Simulation summary

Formula & Space group & Method & Magnetic moment per atom [μB/atom] & experimental value \\
\hline
MnNi6AlH & F-43m, no. 216 & DFT (PBE) & 0.5 & - \\
Ra2ScPaO6 & Fm-3m, no. 225 & DFT (PBE) & 0.0 & - \\
Fe2CoGe & P4/nmm, no. 129 & DFT (r2SCAN) & 1.5 & Fe2CoGe (F-43m): saturation moment per atom = 1.35 μB (polycrystal, 5 K, SQUID magnetometry at 5 T) \\
ScMgSn & I4/mmm, no. 139 & DFT (r2SCAN) & 0.0 & - \\